Calculated properties

monoclinic Cs2PdCl4 (cesium palladium chloride) (C2/m, No. 12) was studied in HSEsol, where its computed smallest direct gap equals 3.44 eV, its volumetric mass density equals 3.50 g/cm³ and its energy above the lowest-energy combination of other phases equals 26 meV/atom. When Cs2PdCl4 (tetragonal, P4/mmm) is measured, the density is 3.39 g/cm³.

Within DFT-HSE06, orthorhombic SnI2 (tin iodide) (Pnma, No. 62) is found to have a computed smallest direct gap of 2.65 eV. Measurements on SnI2 (layered 2H-PbI2 type (1T) monolayer, P-3m1) find a band gap of 2.94 eV (monolayer, film, scanning tunnelling spectroscopy).

orthorhombic K2Mn5S6 (potassium manganese sulfide) (F222, No. 22) was studied in DFT-r2SCAN, where its computed smallest direct gap equals 1.84 eV.

Within DFT-HSE06, monoclinic PtIF (Pc, No. 7) is found to have a computed smallest direct gap of 1.81 eV.

orthorhombic LiAlS2 (lithium aluminum sulfide) (Pna2_1, No. 33) was studied in DFT-HSE06, where its computed smallest direct gap equals 5.39 eV, its volumetric mass density equals 2.05 g/cm³ and its energy above the lowest-energy combination of other phases equals -84 meV/atom.

Within DFT-HSE06, Te7SCl2 (P1) is found to have a computed smallest direct gap of 1.64 eV.

Within DFT-HSE06, Cs3Rb4Na2As3 (P-3m1) is found to have a computed smallest direct gap of 1.45 eV.

alpha-SnO (P4/nmm, No. 129) was studied in DFT-HSE06, where its computed smallest direct gap equals 2.58 eV. Experimentally, it has a smallest direct gap of 2.27 eV.

Within DFT-HSE06, orthorhombic Li4Ca2CuN3 (lithium calcium copper nitride) (Cmmm, No. 65) is found to have a computed smallest direct gap of 1.41 eV, a volumetric mass density of 2.62 g/cm³ and an energy above the lowest-energy combination of other phases of 15 meV/atom.

Within DFT-HSE06, Sr2SbI (I41/amd) is found to have a computed smallest direct gap of 1.59 eV.

trigonal KN3 (potassium nitride) (P3_121, No. 152) was studied in PBE0, where its computed smallest direct gap equals 6.89 eV and its volumetric mass density equals 1.92 g/cm³. Experiment gives KN3 (I4/mcm) a density of 2.045 g/cm³.

Within DFT-HSE06, cubic Cs2Pb2O3 (cesium lead oxide) (I2_13, No. 199) is found to have a computed smallest direct gap of 2.51 eV.

Fe(OH)2F (Cc) was studied in DFT-HSE06, where its computed smallest direct gap equals 3.97 eV.

Within DFT-HSE06, Cs4SeS3 (Pmm2) is found to have a computed smallest direct gap of 2.74 eV.

Within HSEsol, hexagonal KCaP (potassium calcium phosphide) (P6_3/mmc, No. 194) is found to have a computed smallest direct gap of 2.03 eV, a volumetric mass density of 2.48 g/cm³ and an energy above the lowest-energy combination of other phases of 107 meV/atom.

Within r2SCAN+U, monoclinic CuV2O6 (copper vanadium oxide) (P2_1/c, No. 14) is found to have a computed smallest direct gap of 1.29 eV.

hexagonal Ge3N4 (P6_3/mmc, No. 194) was studied in DFT-HSE06, where its computed smallest direct gap equals 2.19 eV.

Within DFT-PBE, tetragonal C3N4 (I-42m, No. 121) is found to have a computed smallest direct gap of 2.78 eV.

trigonal SrMgMnN2 (strontium magnesium manganese nitride) (P-3m1, No. 164) was studied in DFT-HSE06, where its computed smallest direct gap equals 1.34 eV.

rhombohedral NH4Cl3 (R3m, No. 160) was studied in r2SCAN+D4, where its computed smallest direct gap equals 3.01 eV.

cubic ScIrTe (scandium iridium telluride) (F-43m, No. 216) was studied in DFT-HSE06, where its computed smallest direct gap equals 0.19 eV.

Within r2SCAN+rVV10, tetragonal Li3GdF6 (lithium gadolinium fluoride) (P4/nmm, No. 129) is found to have a computed smallest direct gap of 4.91 eV.

Within DFT-r2SCAN, rhombohedral KNaSeF6 (R3, No. 146) is found to have a computed smallest direct gap of 4.86 eV.

Within DFT-HSE06, triclinic CuFeF5 (copper iron fluoride) (P-1, No. 2) is found to have a computed smallest direct gap of 4.55 eV.